Simulation summary

formula & space group & system & theory & remark & result & experiment \\
\hline
O$_{7}$TaY$_{3}$ & Cmcm & - & GW (G₀W₀@r2SCAN) & - & calculated band gap 5.55 eV & - \\
ordered Ga$_{0.4}$Sc$_{0.6}$N & C2/m & (010) in-plane biaxial strain of +3%, no out-of-plane cell relaxation & hybrid DFT (HSE06) & - & calculated lowest direct band-gap energy E$_{dir}$ 2.760 eV & - \\
Au$_{2}$GeS$_{4}$Sr & I222 & - & SevenNet-l3i5 (machine-learned potential) & doubtful: it relaxed to a cell whose proportions differ from the given one's by over 8% & softest optical mode frequency at q = 0 (negative if unstable) 22.15 1/cm & - \\
Bi$_{2}$C$_{15}$O$_{15}$W$_{3}$ & P$\bar{1}$ & 1 GPa & hybrid DFT (HSE06) & - & calculated lowest direct band-gap energy E$_{dir}$ 2.729 eV & - \\
Ir$_{3}$Pd & Pmmn & - & PET-OMat-S (machine-learned potential) & - & B$_{0}$ 290 GPa & - \\
BiHInRb & P3m1 & lattice fixed to that of RbGaBiH & MACE-MPA-0 (machine-learned potential) & - & elastic constant C$_{44}$ 18.99 GPa; Poisson's ratio (Hill) 0.351; polycrystalline longitudinal elastic wave velocity v$_{l}$ 2.890 km s⁻¹; aggregate shear-wave velocity V$_{S}$ 1.386 km s⁻¹; Debye temperature Θ$_{D}$ from the average sound velocity 152.2 K & - \\
CdGaN$_{3}$Si & Cc & - & DFT (r2SCAN) & - & average distance from the Cd site to its 4 nearest neighbors 2.292 angstrom & - \\
WTiSi2C4 & P3m1 & P3m1 order with 30% unlike pairs & hybrid DFT (HSE06) & doubtful: it includes the strain energy of another functional's geometry & formation energy 0.07 eV/atom & - \\
21R-CSi & R3m & [1$\bar{1}$00]–[0001] shear strain: +2.25% & GFN1-xTB (tight binding) & doubtful & electron effective mass 0.60 m0 & unstrained CSi (α, P63mc): electron mass = 0.6 m_e (averaged effective mass) \\
AlAs$_{2}$N$_{3}$Sb$_{4}$ & Cm & - & DFT (r2SCAN) & - & mean first-shell distance ⟨R⟩ for the Sb site 2.290 angstrom & - \\
Cu$_{2}$La$_{2}$O$_{5}$ & Pbam & biaxially strained by +1.2% in the (001) plane & DFT (r2SCAN) & - & D(E) averaged from about 0.4 eV below to about 0.4 eV above E$_{F}$ 0.240 states/eV per atom; elastic strain energy 2.696 meV atom⁻¹; direction-averaged in-plane stress σ$_{ip}$ (positive for tension) 2.773 GPa & - \\
InN & P42/mnm & - & DFT-LDA & - & average volume per atom 16.0 Å³ per atom & InN (P63mc): volume = 15.39 Å³/atom (diffraction) \\